Simulation summary

We ran r2SCAN+rVV10 on PbV₂O₅ [#59] and found that its E_form is -2.38 eV atom⁻¹. When La₃Tl [#221] (spin polarisation off) is calculated with DFT (r2SCAN), the bulk elastic modulus is 40 GPa. We ran DFT (r2SCAN) on BaCuSi₂O₆ [#63] (element: O) and found that its average binding energy of interstitial O is -0.08 eV atom⁻¹ and its volumetric strain ΔV/V_0 due to filling with O is 1.0 %. When Li(NH3)Br [Pmn21] is calculated with r2SCAN+rVV10, the theoretical monolayer E_g,dir − E_g is 0.00 eV, the single-layer E_vac − E_VBM (E_vac − E_F for a metal) is 5.62 eV, the vacuum-level shift from one side of a freestanding layer to the other is 0.00 eV, the theoretical E_g(monolayer) − E_g(bulk) is -0.30 eV and the 2D magnetization M_2D of a freestanding layer is 0 μB per nm². We ran r2SCAN+U on K₄MgCr₂F₁₁ [#51] and found that its E_form is -3.17 eV atom⁻¹. When CuSbS₂ [#62] is calculated with DFT-PBE, the density ρ is 4.39 g/cm³, the signed distance to the hull of all other phases (positive above) is 35 meV/atom and the cohesive energy (E_coh) is 3.30 eV atom⁻¹. In the lab, it shows a density of 4.95 g/cm³ (chalcostibite, natural mineral). We ran DFT (r2SCAN) on Ag₂SnTe₃ [#44] and found that its theoretical VBM–CBM gap is 0.00 eV. When Ag2SnTe3 (phase not stated) is measured, the band gap is 0.08 eV (thermal gap, transport). We ran DFT (r2SCAN) on hexagonal MnSb and found that its E_form is -0.23 eV atom⁻¹. Experimentally, it has a formation enthalpy of -27.2 kJ/mol (hexagonal, 298 K). When K₂LaBiSe₄ [#5] is calculated with r2SCAN+rVV10, the theoretical smallest direct gap is 1.95 eV. When Na₂Ti₂As₂O [#139] is calculated with DFT (r2SCAN), the cell volume per atom is 18.0 Å³ per atom. We ran PBE+U on BaCo₄SnO₇ [#82] and found that its maximum magnetic moment on an individual atom is 2.35 μB, its spontaneous magnetization is 0.00 T and its magnetic energy difference ΔE = E_other − E_FM (lowest-energy other order) is -87 meV per magnetic atom. We ran DFT (r2SCAN) on YbNiAl₂ [#63] and found that its density ρ is 6.75 g/cm³, its signed distance to the hull of all other phases (positive above) is -29 meV/atom, its cohesive energy (E_coh) is 4.05 eV atom⁻¹ and its electronic density of states at the Fermi level N(E_F) is 1.26 per eV per atom. We ran DFT-PBE on FeRh₈ [#164] and found that its density ρ is 11.70 g/cm³, its signed distance to the hull of all other phases (positive above) is 24 meV/atom, its cohesive energy (E_coh) is 5.64 eV atom⁻¹ and its electronic density of states at the Fermi level N(E_F) is 1.33 per eV per atom. We ran DFT-PBE on CsTe2O6 [R-3m] and found that its cell volume per atom is 16.4 Å³ per atom. In the lab, CsTe2O6 (R-3m) shows a volume of 15.51 Å³/atom (110 K, diffraction). When PNCl₂ [#33] is calculated with rev-vdW-DF2, the cell volume per atom is 22.5 Å³ per atom. Experimentally, PNCl2 (Pnma) has a volume of 23.65 Å³/atom (diffraction). We ran DFT (r2SCAN) on Ti₂TaSiC₂ [#194] and found that its density ρ is 7.37 g/cm³ and its electronic density of states at the Fermi level N(E_F) is 0.336 per eV per atom. We ran DFT (r2SCAN) on Cs₂HfZrTe₆ [#225] and found that its rigidity modulus is 21 GPa and its E-modulus is 53 GPa. When Sr₂GdTaO₆ [#14] is calculated with DFT (r2SCAN), the density ρ is 7.05 g/cm³, the signed distance to the hull of all other phases (positive above) is -31 meV/atom and the cohesive energy (E_coh) is 6.68 eV atom⁻¹. When GdBi(PO4)2 [I-4m2] is calculated with DFT (r2SCAN) (remark: the magnetic order is undecided), the total magnetic moment per atom is 0.58 μB/atom. We ran DFT (r2SCAN) on CoPtO₄ [#43] and found that its maximum magnetic moment on an individual atom is 0.35 μB, its spontaneous magnetization is 0.20 T and its magnitude of the spin polarisation P at the Fermi energy is 100 %. We ran r2SCAN+U on BiMnO(AsO₄) [#2] and found that its density ρ is 6.25 g/cm³ and its signed distance to the hull of all other phases (positive above) is -31 meV/atom. When Rb2Ag2F13 [C2] is calculated with DFT (r2SCAN), the density ρ is 3.77 g/cm³ and the cohesive energy (E_coh) is 2.48 eV atom⁻¹. We ran HSE06+D3 on Bi₂SeSF₂ [#129] and found that its theoretical smallest direct gap is 2.06 eV, its density ρ is 8.74 g/cm³ and its signed distance to the hull of all other phases (positive above) is 29 meV/atom. When MnPaF₆ [#225] is calculated with r2SCAN+U, the E_form is -3.67 eV atom⁻¹. When NaNbS6 [Cc] is calculated with hybrid DFT (HSE06), the theoretical smallest direct gap is 2.58 eV. When Rb₂CeBr₆ [#15] (spin polarisation off) is calculated with r2SCAN+rVV10, the density ρ is 4.50 g/cm³ and the cohesive energy (E_coh) is 3.57 eV atom⁻¹. When MgHfF₆ [#225] is calculated with r2SCAN0, the theoretical smallest direct gap is 11.02 eV, the density ρ is 4.24 g/cm³ and the signed distance to the hull of all other phases (positive above) is -7 meV/atom. When MnFeO3 [C2] is calculated with r2SCAN+U, the E_form is -1.81 eV atom⁻¹. We ran DFT-PBE on Rb₂HfSe₃ [#63] (spin polarisation off) and found that its cell volume per atom is 35.6 Å³ per atom. We ran DFT-PBE on Re₂B₃ [#166] and found that its density ρ is 13.79 g/cm³, its signed distance to the hull of all other phases (positive above) is 135 meV/atom, its cohesive energy (E_coh) is 7.15 eV atom⁻¹ and its electronic density of states at the Fermi level N(E_F) is 0.38 per eV per atom. We ran DFT (r2SCAN) on GdBO3 [P21/m] and found that its bulk elastic modulus is 123 GPa. When GdBO3 (monoclinic pseudo-vaterite, C2/c) is measured, the bulk modulus is 170 GPa (nanostructure, 300 K, synchrotron powder XRD in diamond anvil cell). When KPdF₃ [#140] is calculated with hybrid DFT (HSE06), the total magnetic moment per atom is 0.00 μB/atom.